Simulation summary

Ta2InAl (space group I-4m2) was studied in r2SCAN, where its basal-plane ρe-ph at 300 K equals 45.73 μΩ·cm, its phonon-induced electrical resistivity in the c direction at 300 K equals 19.04 μΩ·cm, its e-ph coupling constant equals 0.529 and its mean free path of electrons at 300 K equals 4.675 nm. Within HSE06, CaYCuAg (space group F-43m, cubic) (lattice fixed to that of CaYAuAg) is found to have a density of states within about 0.2 eV of the Fermi energy of 0.688 states/eV per atom and a mean Fermi velocity ⟨vF⟩ of 6.083 10⁵ m/s. Within N12, AuPd2Sn (space group P4/mmm, tetragonal) (remark: doubtful: it relaxed to a cell whose proportions differ from the given one's by over 8%) is found to have a density of states within about 0.2 eV of the Fermi energy of 0.525 states/eV per atom, a mean Fermi velocity ⟨vF⟩ of 4.894 10⁵ m/s, an intraband plasma frequency ωp (isotropic average) of 5.243 eV, a bare in-plane plasma frequency ωp,ab of 5.399 eV, a bare c-axis plasma frequency ωp,c of 4.915 eV and a ⟨ρλ⟩ (orientational average) of 11.15 10⁻¹⁶ Ω m². chalcostibite copper antimony disulfide (ε_[001] = -1%, uniaxial) was studied in r2SCAN (remark: without LO-TO splitting), where its top zone-centre optical mode equals 341 cm^-1. When CuSbS2 (chalcostibite, Pnma) is measured, the highest zone-centre phonon is 335 cm⁻¹ (film, Raman). Within OFR2, η-AuSn4 (space group Ccce, orthorhombic) is found to have a density of states within about 0.2 eV of the Fermi energy of 0.422 states/eV per atom. Ba2CdB2O6 (space group C2/m) was studied in AM05, where its orientationally averaged electronic relative permittivity εr,∞ equals 3.590 and its orientationally averaged refractive index in the long-wavelength limit equals 1.895. Within r2SCAN, TaRhCo4 (space group F-43m, cubic) is found to have a total magnetic moment per atom of 1.20 μ_B/atom. Within rVV10, Sn3S2Se4 (space group P-3m1) (+4.5% biaxial strain in the (0001) plane) (remark: doubtful: it relaxed to a cell whose proportions differ from the given one's by over 8%; without LO-TO splitting) is found to have a top zone-centre optical mode of 257 cm^-1. Within r2SCAN+D3(BJ), Pt5Ag3 (space group R-3m, rhombohedral) is found to have a mean atomic volume of 15.6 Å³/atom. TiMoTaSe6 (space group P3m1) was studied in r2SCAN+rVV10, where its volumetric mass density equals 6.868 g/cm^3, its average distance from each atom to its closest neighbor equals 2.560 Å, its a equals 3.458 Å, its c-axis length equals 18.64 Å and its average of the 6 shortest interatomic distances from the Mo site equals 2.562 Å. L12 TiPd3 (space group Pm-3m) (-1.5% biaxial strain in the (111) plane) was studied in PBEsol, where its lowest Γ-point phonon frequency excluding acoustic modes (imaginary reported as negative) equals 143.1 cm^-1. Within PBEsol, ordered Mg0.5Cd0.5O (space group Pmmn, orthorhombic) is found to have a lowest Γ-point phonon frequency excluding acoustic modes (imaginary reported as negative) of 93.99 cm^-1, an orientationally averaged electronic relative permittivity εr,∞ of 4.826, a direction-averaged lattice contribution to the thermal conductivity at 300 K of 6.669 W m-1 K-1, a Tr(κL)/3 at 300 K with zero isotopic mass variance of 6.727 W m-1 K-1 and an orientationally averaged refractive index in the long-wavelength limit of 2.197. ScRhCuSi (space group F-43m) was studied in HSE06, where its density of states within about 0.2 eV of the Fermi energy equals 0.417 states/eV per atom and its mean Fermi velocity ⟨vF⟩ equals 5.561 10⁵ m/s. Within PBEsol, MgCd2AsClI2 (space group Pm, monoclinic) is found to have a formation energy from the elements of -0.76 eV atom⁻¹. Within PBEsol, RhPt2Zn (space group Cmmm, orthorhombic) (-4.5% isotropic strain within the (001) plane) is found to have a mean atomic volume of 13.6 Å³/atom. Within r2SCAN, MgZrRu4 (space group F-43m) (+1% biaxial strain in the (001) plane) is found to have a volumetric mass density of 8.962 g/cm^3, an average distance from each atom to its closest neighbor of 2.695 Å, a shortest bond length from Mg to its first coordination sphere of 2.974 Å, a distance from Mg to its farthest first-shell neighbor of 3.151 Å and a strain perpendicular to the (001) plane of -1.549 %. Within r2SCAN, SrCaAuBi (space group F-43m, cubic) (remark: doubtful) is found to have an average electron effective mass of 0.30 m_0. Within vdW-DF3-opt1, Zr2AlC (space group R-3m) is found to have a formation energy from the elements of -0.72 eV atom⁻¹. Within HSE06, Ag4SnSb (space group P4/mmm, tetragonal) (+1% isotropic strain within the (110) plane) (remark: doubtful: the k-mesh, or the interpolation on it, may be too coarse) is found to have a strain energy Es of 0.104 meV per atom and a mean in-plane stress (negative in compression) of 0.076 GPa. Ca2LaBiO6 (space group R-3) was studied in AM05, where its lowest Γ-point phonon frequency excluding acoustic modes (imaginary reported as negative) equals 123.6 cm^-1. In2Al3As4Sb (space group R3m) was studied in r2SCAN, where its lowest Γ-point phonon frequency excluding acoustic modes (imaginary reported as negative) equals 37.52 cm^-1. HfZrW2V4Ge4 (space group I4mm, tetragonal) was studied in vdW-DF3-opt2, where its density of states within about 0.4 eV of the Fermi energy equals 0.615 states/eV per atom. RuIn3 (space group P4_2/mnm, tetragonal) (+1% isotropic strain within the (110) plane) was studied in r2SCAN (remark: without LO-TO splitting), where its top zone-centre optical mode equals 249 cm^-1. HfPt4Se9Te (space group P3m1, trigonal) was studied in r2SCAN (remark: doubtful: it includes the strain energy of another functional's geometry), where its formation energy from the elements equals -0.60 eV atom⁻¹.